DFT results

body-centered cubic Na
functional: AM05
V/N: 37.3 Å3/atom
lab value: volume 37.98 Å³/atom (78 K, diffraction)

Rb2CuCl4 (Cmce)
functional: optB88-vdW
V/N: 28.1 Å3/atom
lab value: volume 28.70 Å³/atom (diffraction)

Tl2Te3 (Cc)
functional: RPBE
remark: it relaxed far from the starting structure
V/N: 41.9 Å3/atom
lab value: volume 32.91 Å³/atom (diffraction)

Cs3Bi2Br9 (P-3m1)
functional: PBEsol
V/N: 38.0 Å3/atom
lab value: volume 38.79 Å³/atom (diffraction)

chalcopyrite CuAlS2
functional: r2SCAN, at 300 K with vibrations
V/N: 18.6 Å3/atom
lab value: volume 18.57 Å³/atom (diffraction)

LaCu2 (P6/mmm)
functional: RPBE
V/N: 21.8 Å3/atom
lab value: volume 20.81 Å³/atom (diffraction)

BaSrTi2O6 (Fm-3m)
functional: r2SCAN+D4
V/N: 12.3 Å3/atom

triclinic CuWO4 (P-1)
functional: r2SCAN
remark: in a magnetic state that probably isn't this functional's lowest, since another run in it finds one of lower formation energy
V/N: 11.2 Å3/atom
lab value: volume 11.02 Å³/atom (diffraction)

Na2SrGeS4 (R3c)
functional: HSE06
V/N: 23.7 Å3/atom
lab value: volume 23.15 Å³/atom (296 K, diffraction)

Gd-211 (BaGd2CuO5)
functional: B3LYP
V/N: 14.7 Å3/atom
lab value: volume 14.16 Å³/atom (diffraction)

fcc Al
functional: r2SCAN
V/N: 15.9 Å3/atom
lab value: volume 16.60 Å³/atom (diffraction)

α-Bi2O2(SeO3) (Aem2)
functional: revPBE+D3
V/N: 16.1 Å3/atom
lab value: volume 15.91 Å³/atom (293 K, diffraction)